When MgTaF6 (Fm-3m) is calculated with PET-OMat-S (machine-learned potential) (remark: without LO-TO splitting), the maximum zone-center phonon frequency (no LO-TO splitting) is 660 cm⁻¹.
When In₂B₅N₆P (R3m) is calculated with PET-MAD-S 1.6 (machine-learned potential) (remark: without LO-TO splitting), the maximum zone-center phonon frequency (no LO-TO splitting) is 1244 cm⁻¹.
When InSnP (F4̄3m) is calculated with PBEsol+D3(BJ) (remark: doubtful; without LO-TO splitting), the maximum zone-center phonon frequency (no LO-TO splitting) is 110 cm⁻¹.
We ran SevenNet-0 (machine-learned potential) on Al₂B₂AsBi₃ (C2) (remark: without LO-TO splitting) and found that its maximum zone-center phonon frequency (no LO-TO splitting) is 572 cm⁻¹.
We ran SG4 on CsRbLi₂Se₂ (P4mm) (remark: without LO-TO splitting) and found that its maximum zone-center phonon frequency (no LO-TO splitting) is 352 cm⁻¹.
We ran r2SCAN meta-GGA on alpha-SrAl₂O₄ (remark: without LO-TO splitting) and found that its maximum zone-center phonon frequency (no LO-TO splitting) is 899 cm⁻¹.
When Pb₃SnSe₂Te₂ (R3m) is calculated with DFT (PBEsol) (remark: without LO-TO splitting), the maximum zone-center phonon frequency (no LO-TO splitting) is 144 cm⁻¹.
When MoCo₂Au₂ (P3̄m1) is calculated with r2SCAN meta-GGA (remark: without LO-TO splitting), the maximum zone-center phonon frequency (no LO-TO splitting) is 201 cm⁻¹.
We ran r2SCAN meta-GGA on In₃GaAl₂Sb₆ (P3m1) (remark: without LO-TO splitting) and found that its maximum zone-center phonon frequency (no LO-TO splitting) is 318 cm⁻¹.
We ran HSE06 hybrid DFT on TaMn₄Ru (F4̄3m) (-2% biaxial strain in the (111) plane) (remark: without LO-TO splitting) and found that its maximum zone-center phonon frequency (no LO-TO splitting) is 374 cm⁻¹.
We ran Stillinger-Weber (force field) on CdHgZn2Se4 (Amm2) (remark: without LO-TO splitting) and found that its maximum zone-center phonon frequency (no LO-TO splitting) is 312 cm⁻¹.
We ran SevenNet-0 (machine-learned potential) on Na₂BiInTe₄ (P2/m) (remark: without LO-TO splitting) and found that its maximum zone-center phonon frequency (no LO-TO splitting) is 133 cm⁻¹.
When beta-Sn is calculated with PET-OMAD-S (machine-learned potential) (remark: without LO-TO splitting), the maximum zone-center phonon frequency (no LO-TO splitting) is 130 cm⁻¹. In experiments on it, the highest zone-centre phonon is 126.6 cm⁻¹ (β-Sn, Γ5 mode, zero-pressure value of fit to pressure data, Raman spectroscopy).
When TeO₂ (C2/c) is calculated with PET-OMat-S+D3(BJ) (machine-learned potential) (remark: without LO-TO splitting), the maximum zone-center phonon frequency (no LO-TO splitting) is 657 cm⁻¹. In experiments on TeO2 (P41212), the highest zone-centre phonon is 786 cm⁻¹ (at 85 K, by Raman scattering, on a single crystal).
When WTe₃Se₈ (R3̄m) (at 4 GPa) is calculated with rVV10 (remark: without LO-TO splitting), the maximum zone-center phonon frequency (no LO-TO splitting) is 207 cm⁻¹.
When Fe3Cu (I4/mmm) is calculated with r2SCAN meta-GGA (remark: without LO-TO splitting), the maximum zone-center phonon frequency (no LO-TO splitting) is 311 cm⁻¹.
When AlScGe₂O₇ (C2) is calculated with DFT (PBEsol) (remark: without LO-TO splitting), the maximum zone-center phonon frequency (no LO-TO splitting) is 918 cm⁻¹.
When SrBi2O4 (C2/m) (-1% uniaxial strain along [001]) is calculated with rVV10 (remark: without LO-TO splitting), the maximum zone-center phonon frequency (no LO-TO splitting) is 627 cm⁻¹.
We ran DFT (PBEsol) on ferroelectric LiNbO₃ (R3c) (remark: without LO-TO splitting) and found that its maximum zone-center phonon frequency (no LO-TO splitting) is 876 cm⁻¹. In experiments on LiNbO3 (R-3), the highest zone-centre phonon is 738 cm⁻¹ (powder, Raman scattering).
When SbGaF6 (R-3) is calculated with PET-MAD-S 1.6+D3(BJ) (machine-learned potential) (remark: without LO-TO splitting), the maximum zone-center phonon frequency (no LO-TO splitting) is 551 cm⁻¹.
We ran r2SCAN meta-GGA on Y₂ScInN₄ (Cmmm) (-1.2% biaxial strain in the (001) plane) (remark: without LO-TO splitting) and found that its maximum zone-center phonon frequency (no LO-TO splitting) is 645 cm⁻¹.
We ran HSE06 hybrid DFT on MgLi₂SnTe₄ (I4̄) (at 1 GPa) (remark: without LO-TO splitting) and found that its maximum zone-center phonon frequency (no LO-TO splitting) is 340 cm⁻¹.
We ran r2SCAN meta-GGA on Pb₄CdSTe₄ (R3m) (+2.4% shear strain between [11-20] and [1-100]) (remark: without LO-TO splitting) and found that its maximum zone-center phonon frequency (no LO-TO splitting) is 192 cm⁻¹.
We ran GFN1-xTB (tight binding) on NbS2 (R-3m) (at 0.5 GPa) (remark: without LO-TO splitting) and found that its maximum zone-center phonon frequency (no LO-TO splitting) is 359 cm⁻¹. Experiment gives NbS2 (3-layer polytype, R3m) at ambient pressure a highest zone-centre phonon of 450 cm⁻¹ (Raman spectroscopy).
We ran r2SCAN meta-GGA on MnNi2 (Fd-3m) (remark: not the ground state; without LO-TO splitting) and found that its maximum zone-center phonon frequency (no LO-TO splitting) is 409 cm⁻¹.
When Sn₃Ge₈Pb (P3m1) (-1.5% biaxial strain in the (11-20) plane) is calculated with GFN1-xTB (tight binding) (remark: without LO-TO splitting), the maximum zone-center phonon frequency (no LO-TO splitting) is 247 cm⁻¹.
When Zr2MoAg (P4/mmm) is calculated with MACE-MPA-0 (machine-learned potential) (remark: without LO-TO splitting), the maximum zone-center phonon frequency (no LO-TO splitting) is 175 cm⁻¹.
We ran HSE06 hybrid DFT on W₆AlSi (Pm3̄) (remark: without LO-TO splitting) and found that its maximum zone-center phonon frequency (no LO-TO splitting) is 364 cm⁻¹.
We ran DFT (PBEsol) on Ca₃STe₂ (I4/mmm) (remark: without LO-TO splitting) and found that its maximum zone-center phonon frequency (no LO-TO splitting) is 249 cm⁻¹.
When InMnGaF₆ (P312) (+3% biaxial strain in the (0001) plane, other dimensions held) is calculated with PBEsol0 (remark: without LO-TO splitting), the maximum zone-center phonon frequency (no LO-TO splitting) is 508 cm⁻¹.
We ran HSE06 hybrid DFT on C54 RuAl₂ (-1.5% uniaxial strain along [010]) (remark: without LO-TO splitting) and found that its maximum zone-center phonon frequency (no LO-TO splitting) is 478 cm⁻¹.
When LiCuSc2Te4 (I-42m) is calculated with SevenNet-0 (machine-learned potential) (remark: without LO-TO splitting), the maximum zone-center phonon frequency (no LO-TO splitting) is 263 cm⁻¹.